Simulation summary

MACE-MPA-0 (machine-learned potential) gives MgZnGe2O6 (Cm, monoclinic) a lowest q = 0 optical phonon frequency ν_opt (minus sign if imaginary) of 91.95 1/cm.

PET-OMat-S (machine-learned potential) gives Mo3IrPt2Si3 (P3m1, trigonal) a lowest q = 0 optical phonon frequency ν_opt (minus sign if imaginary) of 33.26 1/cm.

PBE gives CuAlSiSe4 (I-4, tetragonal) (biaxial ε_∥ = +3%, (001) plane) a lowest q = 0 optical phonon frequency ν_opt (minus sign if imaginary) of 67.89 1/cm.

PBE gives CaAl2Si2 (P-3m1, trigonal) (biaxial ε_∥ = +3%, (0001) plane) a lowest q = 0 optical phonon frequency ν_opt (minus sign if imaginary) of 102.7 1/cm.

MACE-MPA-0 (machine-learned potential) predicts that GeSi5C5Sn (Cm, monoclinic) has a lowest q = 0 optical phonon frequency ν_opt (minus sign if imaginary) of 106.3 1/cm.

PBE predicts that CdZn2S3 (P3m1, trigonal) (+2.4% biaxial (0001) strain at constant perpendicular cell length) has a lowest q = 0 optical phonon frequency ν_opt (minus sign if imaginary) of 47.44 1/cm, an average high-frequency dielectric constant of 6.163 and an orientationally averaged refractive index in the long-wavelength limit of 2.482.

SevenNet-0 (machine-learned potential) gives BaSnCO (P3m1) a lowest q = 0 optical phonon frequency ν_opt (minus sign if imaginary) of 66.25 1/cm.

PBEsol gives GaAlNP (P3m1) (-2.4% uniaxial strain along [11-20]) a lowest q = 0 optical phonon frequency ν_opt (minus sign if imaginary) of 107.2 1/cm.

MACE-MPA-0 (machine-learned potential) gives Mo2Cu (P-3m1, trigonal) a lowest q = 0 optical phonon frequency ν_opt (minus sign if imaginary) of -54.72 1/cm.

PBEsol gives beta-germanium nitride (P63/m, hexagonal) a lowest q = 0 optical phonon frequency ν_opt (minus sign if imaginary) of 105.6 1/cm, an average high-frequency dielectric constant of 5.123, an orientationally averaged refractive index in the long-wavelength limit of 2.264 and a signed birefringence (n_ε − n_ω) of 0.029. In the lab, Ge3N4 (Fd-3m) shows a refractive index of 2.4 (Brillouin scattering combined with laser ultrasonics).

PET-OMAD-S (machine-learned potential) gives Ga3AlAs4 (P3m1, trigonal) a lowest q = 0 optical phonon frequency ν_opt (minus sign if imaginary) of 44.87 1/cm.

PBEsol gives Zn3SSe2 (I-4m2, tetragonal) (under uniaxial strain of -3% in the [001] direction, other dimensions fixed) a lowest q = 0 optical phonon frequency ν_opt (minus sign if imaginary) of 62.60 1/cm.

WC predicts that SiSn (Pmma, orthorhombic) has a lowest q = 0 optical phonon frequency ν_opt (minus sign if imaginary) of 37.43 1/cm.

MACE-MPA-0 (machine-learned potential) gives CsLiTa2O6 (Pmm2, orthorhombic) (remark: doubtful: it relaxed to a cell whose proportions differ from the given one's by over 8%) a lowest q = 0 optical phonon frequency ν_opt (minus sign if imaginary) of 52.75 1/cm.

PET-OMat-S (machine-learned potential) predicts that Y3Al5N8 (Cm, monoclinic) has a lowest q = 0 optical phonon frequency ν_opt (minus sign if imaginary) of 93.78 1/cm.

PET-MAD-S 1.6+D3(BJ) (machine-learned potential) gives Sc5GaN6 (C2/m, monoclinic) a lowest q = 0 optical phonon frequency ν_opt (minus sign if imaginary) of 89.18 1/cm.

PBE gives In2GaAlO6 (P-6m2) (+1% biaxial strain in the (0001) plane, other dimensions held) a lowest q = 0 optical phonon frequency ν_opt (minus sign if imaginary) of 84.24 1/cm and an average high-frequency dielectric constant of 4.375.

PBEsol predicts that InGa2As2Sb (Imm2, orthorhombic) (biaxial ε_∥ = +1%, (001) plane) has a lowest q = 0 optical phonon frequency ν_opt (minus sign if imaginary) of 45.10 1/cm.

PET-OMat-S (machine-learned potential) predicts that BaZn2P2 (P-3m1) has a lowest q = 0 optical phonon frequency ν_opt (minus sign if imaginary) of 76.36 1/cm.

PBE+D3(BJ) predicts that AuI (P42/ncm) (+4.5% biaxial strain in the (001) plane, other dimensions held) has a lowest q = 0 optical phonon frequency ν_opt (minus sign if imaginary) of 16.23 1/cm, an average high-frequency dielectric constant of 6.110 and an orientationally averaged refractive index in the long-wavelength limit of 2.472.

PBE predicts that MgZnO2 (R3m, rhombohedral) (biaxial ε_∥ = +1%, (0001) plane) has a lowest q = 0 optical phonon frequency ν_opt (minus sign if imaginary) of 123.0 1/cm and an average high-frequency dielectric constant of 3.864.

PET-OMAD-S (machine-learned potential) predicts that hafnium oxide (HfO2) (P42/nmc, tetragonal) has a lowest q = 0 optical phonon frequency ν_opt (minus sign if imaginary) of 90.34 1/cm.

optB88-vdW predicts that CdI2-type platinum diselenide (biaxial ε_∥ = +1.6%, (0001) plane) (remark: doubtful: it relaxed to a cell whose proportions differ from the given one's by over 8%) has a lowest q = 0 optical phonon frequency ν_opt (minus sign if imaginary) of 156.2 1/cm.

LDA predicts that 3R-molybdenum disulfide (+1.5% biaxial (0001) strain at constant perpendicular cell length) has a lowest q = 0 optical phonon frequency ν_opt (minus sign if imaginary) of 287.1 1/cm.